Task: estimate the PBE result for Ba2SrTi3O9 (Cmmm) (at 16 GPa).
Answer: average electron effective mass 0.55 m_e

Task: estimate the PBEsol result for a sheet of Sc2BiSbSe4Te2 (+1% biaxial strain in its plane).
Answer: average electron effective mass 0.16 m_e

Q: What does rSCAN give for carbon (Ia-3) (+2.4% biaxial strain in the (110) plane, other dimensions held)?
A: The average electron effective mass is 0.40 m_e.
In experiments on unstrained C (diamond, Fd-3m), the electron mass is 0.386 m_e (single crystal, conductivity, time-resolved cyclotron resonance).

Q: What does GFN1-xTB (tight binding) give for 15R-silicon carbide (+1.5% biaxial strain in the (0001) plane)?
A: The average electron effective mass is 0.56 m_e.
Experimentally, unstrained SiC (15R, R3m) has an electron mass of 1 m_e.

Task: estimate the PBEsol result for CSi5N8 (I-4).
Answer: average electron effective mass 0.55 m_e

Task: estimate the RPBE result for K2IBr (P4/mmm).
Answer: average electron effective mass 0.34 m_e

Task: estimate the r2SCAN+D3(BJ) result for W4Se5Te3 (Pm) (remark: doubtful).
Answer: average electron effective mass 0.50 m_e

Q: What does r2SCAN give for Tl3BiCl6 (Fm-3m)?
A: The average electron effective mass is 0.69 m_e.

Task: estimate the PBEsol result for SnMg4SiO8 (F-43m) (-0.8% biaxial strain in the (001) plane).
Answer: average electron effective mass 0.33 m_e

Task: estimate the r2SCAN result for GeSi3O8 (C2).
Answer: average electron effective mass 0.58 m_e

Task: estimate the PBEsol result for bismuth oxyselenide (I4/mmm).
Answer: average electron effective mass 0.16 m_e
Experiment gives Bi2O2Se (I4/mmm) an electron mass of 0.13 m_e (in the basal plane, Shubnikov-de Haas oscillations).

Q: What does PW91 give for yttrium orthoaluminate (I4/mcm)?
A: The average electron effective mass is 0.64 m_e.

Q: What does PBEsol give for TiZrHf2O8 (P2)?
A: The average electron effective mass is 0.82 m_e.

Task: estimate the PBE result for Sn2ZrHfO8 (Cmm2).
Answer: average electron effective mass 0.43 m_e

Q: What does RPBE give for δ-rubidium lead triiodide?
A: The average electron effective mass is 0.50 m_e.

Q: What does rSCAN give for Al2GaIn2Sb5 (Cm) (-1.5% biaxial strain in the (001) plane)?
A: The average electron effective mass is 0.05 m_e.